{"formula": "trigonal ZnMgO2", "sg": "#156", "case": "P3m1 order with 33% unlike pairs", "xc": "r2SCAN", "V/N [A^3/atom]": 11.8}
{"formula": "orthorhombic Ga2InP2Sb", "sg": "#44", "xc": "PBEsol", "V/N [A^3/atom]": 24.3}
{"formula": "monoclinic Sn2Ge5Si", "sg": "#6", "case": "+1.5% uniaxial strain along [100]", "xc": "GFN1-xTB (tight binding)", "V/N [A^3/atom]": 25.6}
{"formula": "orthorhombic Al4Sb3As", "sg": "#38", "case": "-0.8% biaxial strain in the (001) plane", "xc": "PBE", "V/N [A^3/atom]": 28.3}
{"formula": "cubic In4CdMgTe8", "sg": "#216", "xc": "LDA", "V/N [A^3/atom]": 32.1}
{"formula": "orthorhombic Zr2HfGeO8", "sg": "#38", "xc": "SevenNet-l3i5 (machine-learned potential)", "V/N [A^3/atom]": 11.5}
{"formula": "trigonal SiSn", "sg": "#156", "xc": "WC", "V/N [A^3/atom]": 26.8}
{"formula": "ZnO (zinc oxide)", "case": "-1.6% biaxial strain in the (0001) plane", "xc": "PBE", "V/N [A^3/atom]": 12.0, "experimental value": "unstrained ZnO (P63mc): volume = 11.90 Å³/atom (293 K, diffraction)"}